Relaxed structures from a DFT study of Si on Bi's site in SrBi2Ta2O9 (Cmc21)

They can include metastable forms and reference structures, such as a clean host or a free molecule. Learned potentials proposed many of the starting structures, and made any amorphous part.

A periodic cell (Bi15O72SiSr8Ta16, net moment 1 μB), relaxed in DD-RSH-CAM with forces of up to 0.22 eV/Å left:
112
Lattice="0 0 -11.1166 0 11.1055 -5.5583 12.5713 -2.7764 0" pbc="T T T"
O 10.59 8.389 -15.495
O 6.139 8.57 -15.143
O 8.662 4.539 -14.155
O 12.522 3.958 -14.126
Ta 2.024 6.978 -14.063
O 3.867 7.362 -14.117
Sr 0.009 9.771 -14.072
Ta 10.519 4.182 -14.032
Bi 7.477 6.612 -13.423
Bi 4.925 9.424 -13.403
Bi 4.878 3.684 -12.97
O 10.467 2.75 -12.734
O 1.778 2.803 -12.692
O 10.873 5.541 -12.692
O 1.94 5.594 -12.706
O 10.486 8.303 -12.741
O 1.629 8.353 -12.707
O 6.183 8.076 -12.354
O 6.37 5.181 -12.319
O 5.498 2.13 -11.68
O 8.686 0.916 -11.433
O 12.509 1.631 -11.363
O 12.56 7.218 -11.378
O 3.878 9.279 -11.362
Sr 0.022 1.373 -11.282
Ta 10.493 1.385 -11.259
Ta 1.976 4.21 -11.258
O 8.683 6.473 -11.288
Ta 10.517 6.948 -11.266
Sr 0.012 6.953 -11.277
Ta 2.057 9.726 -11.305
O 3.836 4.24 -11.2
Bi 7.425 -1.126 -10.676
Bi 4.98 7.046 -10.612
Bi 7.672 4.447 -10.542
Si 5.407 1.756 -10.104
O 1.949 -0.016 -9.953
O 10.446 2.822 -9.956
O 10.915 0.027 -9.898
O 1.636 2.817 -9.928
O 1.866 5.606 -9.898
O 10.933 5.59 -9.917
O 1.66 8.37 -9.909
O 10.49 8.375 -9.948
O 6.208 0.367 -9.735
O 6.188 8.47 -9.6
O 6.342 5.698 -9.528
O 6.301 2.925 -9.374
O 4.012 1.686 -9.23
O 8.675 -0.986 -8.571
Ta 2.097 1.398 -8.599
O 8.692 4.625 -8.593
O 3.883 7.257 -8.617
Ta 10.468 -1.348 -8.494
O 0.119 1.208 -8.479
O 12.519 3.95 -8.508
Sr 0.052 4.168 -8.465
Ta 10.539 4.188 -8.466
Ta 2.027 6.971 -8.5
Sr 0.017 9.745 -8.497
Bi 4.964 9.456 -7.88
Bi 5.09 4.061 -7.782
Bi 7.578 6.771 -7.793
Bi 7.6 1.219 -7.704
O 2.216 0.009 -7.197
O 10.478 2.747 -7.178
O 1.922 2.775 -7.181
O 10.482 8.332 -7.186
O 10.9 -0.021 -7.141
O 10.86 5.547 -7.121
O 2.055 5.565 -7.134
O 1.631 8.32 -7.146
O 6.37 -0.258 -6.83
O 6.371 5.375 -6.771
O 6.166 8.094 -6.782
O 6.234 2.591 -6.711
O 3.865 9.301 -5.857
O 8.694 1.009 -5.819
Sr 0.083 1.411 -5.779
O 0.009 4.358 -5.836
O 8.668 6.652 -5.828
O 12.532 7.167 -5.827
Ta 10.56 1.376 -5.702
O 3.977 3.92 -5.739
Ta 2.131 4.169 -5.723
Sr 0.017 6.926 -5.714
Ta 10.514 6.941 -5.698
Ta 2.038 9.7 -5.744
Bi 7.462 -1.329 -5.209
Bi 4.984 7.138 -5.076
Bi 5.033 1.592 -4.992
Bi 7.485 4.274 -4.942
O 2.01 0.037 -4.393
O 10.938 0.027 -4.371
O 1.71 2.801 -4.365
O 10.524 2.801 -4.399
O 2.017 5.58 -4.361
O 10.863 5.591 -4.354
O 1.639 8.348 -4.367
O 6.379 0.108 -4.096
O 6.334 5.772 -4.003
O 6.259 2.872 -3.888
O 8.704 -0.874 -3.06
O 12.559 -1.58 -2.977
O 3.915 1.637 -3.045
Ta 10.569 -1.364 -2.93
Ta 2.067 1.393 -2.949
Sr 0.05 4.196 -2.939
Bi 7.666 0.9 -2.44
O 2.007 -0.018 -1.61
O 10.908 -0.005 -1.586
O 6.445 -0.391 -1.395
